Calculated properties

| Crystal | Space group | System | Method | Remark | Result | observed |
|---|---|---|---|---|---|---|
| tetragonal zirconium cobalt bismuth antimonide Zr$_{2}$Co$_{2}$BiSb | P$\bar{4}$m2 | - | PET-OMat-S (machine-learned potential) | - | cell volume per atom 19.5 Å3/atom | - |
| (010) monoclinic cadmium zinc oxide Cd$_{3}$ZnO$_{4}$ surface | C2/m | 8.2 Å thick film | MACE-MPA-0 (machine-learned potential) | - | surface energy per unit area 1.05 J m-2 | - |
| rhombohedral iron bromide FeBr$_{3}$ | R$\bar{3}$ | - | hybrid DFT (HSE06) | - | maximum site-projected spin moment 4.006 Bohr magnetons | ordered moment = 4.9 μB (single crystal, for Fe, 4.8 K, single-crystal neutron diffraction) |
| orthorhombic cadmium mercury telluride Cd$_{4}$HgTe$_{5}$ | Imm2 | - | PET-OMat-S+D3(BJ) (machine-learned potential) | - | E$_{form}$ -0.30 eV/atom | - |
| SrB6 | Pm-3m | (311) surface, 6.3 Å film | DFT-PBEsol | - | calculated band gap E$_{g}$ 0.00 eV | bulk SrB6 (cubic hexaboride (CaB6 type), Pm-3m): band gap = 1.0 eV (20 K, ARPES) |
| (010) orthorhombic GeSi$_{2}$ surface | Imm2 | H-passivated thin film, t = 11.7 Å | DFT-PBE | - | ionization potential (IP) 4.44 eV | - |
| Cu | Fm-3m | (001) surface, 3.6 Å film | EAM (force field) | - | surface energy per unit area 1.38 J m-2 | Cu (Fm-3m): mean surface energy = 1.65 J/m² |
| Hf3ZrSe6Te2 | Pm | neutral Se vacancy (site 5 of 6), 24-atom cell, from the pure elements | DFT-PBE | doubtful: it includes the strain energy of another functional's geometry | E$_{form}$ 3.71 eV | - |